DFT-PBEsol gives InBN2 (space group P-4m2, #115) a lowest zone-centre optic mode frequency (negative when imaginary) of 242.5 cm⁻¹. DFT-PBE gives YInN2 (space group P-4m2) a θ_D from the mean sound velocity of 322.5 K. GFN1-xTB (tight binding) gives wurtzite BP ((0001) biaxial strain, ε = -1%) an average volume per atom of 12 Å^3/atom. When unstrained BP (F-43m) is measured, the volume is 11.68 Å³/atom (diffraction). DFT-PBEsol predicts that AgAlO2 (space group P63/mmc) (at 2 GPa) (remark: without LO-TO splitting) has a highest phonon wavenumber at q = 0 (without LO–TO splitting) of 792 cm⁻¹. Experiment gives AgAlO2 (3-layer polytype, R-3m) at ambient pressure a highest zone-centre phonon of 711 cm⁻¹ (powder, Raman).